First-principles data

Q: What does PBE0 give for β-Ge3N4 (started as P63/m)?
A: The theoretical smallest direct gap is 3.981 eV.

Task: estimate the LDA result for ZnSnO2 (P4mm, tetragonal).
Answer: theoretical smallest direct gap 1.614 eV

Task: estimate the GW (G0W0 from PBE) result for ZnTe (F-43m).
Answer: theoretical smallest direct gap 1.903 eV
In experiments on ZnTe (F-43m), the band gap is 2.3 eV (bulk).

Task: estimate the HSE06@PBE result for PbSiC2 (P-4m2).
Answer: theoretical smallest direct gap 1.759 eV

Q: What does HSE06@PBE give for BAl3P2As2 (Pmm2)?
A: The theoretical smallest direct gap is 1.462 eV.

Q: What does HSE06@PBE give for ordered Mg0.5Zn0.5S0.5Se0.5 (P3m1, trigonal)?
A: The theoretical smallest direct gap is 2.931 eV.

Q: What does vdW-DF-cx give for ordered Sn0.75Si0.25O2 (R-3, rhombohedral) (+1% uniaxial strain along [11-20])?
A: The theoretical smallest direct gap is 0.760 eV.

Task: estimate the r2SCAN0 result for ordered In0.5Ga0.5P (P3m1, trigonal).
Answer: theoretical smallest direct gap 2.162 eV
As measured, In0.5Ga0.5P (alloy, F-43m) has a band gap of 1.92 eV (298 K, totally disordered alloy, near 1:1 Ga:In).

Q: What does r2SCAN give for Rb3Bi (Fm-3m) (at 2 GPa)?
A: The theoretical smallest direct gap is 1.181 eV.

Task: estimate the r2SCAN result for Cd2ZnTe3 (Imm2, orthorhombic) (+1.5% uniaxial strain along [001]).
Answer: theoretical smallest direct gap 1.241 eV

Task: estimate the optB88-vdW result for 2H-MoTe2 (P63/mmc) (-1.5% biaxial strain in the (0001) plane).
Answer: theoretical smallest direct gap 1.012 eV
Experiment gives unstrained MoTe2 (P63/mmc) a smallest direct gap of 1.03 eV (room-temperature photoluminescence).

Q: What does PBE0@PBE give for Na2BiSbO6 (R3) (+1% biaxial strain in the (0001) plane, other dimensions held)?
A: The theoretical smallest direct gap is 3.852 eV.

Task: estimate the HSE06@PBE result for anatase-type ZrO2 (I41/amd, tetragonal) (-1.5% uniaxial strain along [001]).
Answer: theoretical smallest direct gap 6.065 eV
In the lab, unstrained ZrO2 (monoclinic, P21/c) shows a smallest direct gap of 5.3 eV (electron energy loss spectroscopy).

Task: estimate the HSE06 result for HfGeO4 (I41md).
Answer: theoretical smallest direct gap 3.465 eV

Q: What does HSE06@PBE give for ZrSnC2 (P-4m2)?
A: The theoretical smallest direct gap is 1.675 eV.

Task: estimate the PBE result for NaLaTi2O6 (Cmmm, orthorhombic) (on the lattice of NaLaHf2O6).
Answer: theoretical smallest direct gap 1.707 eV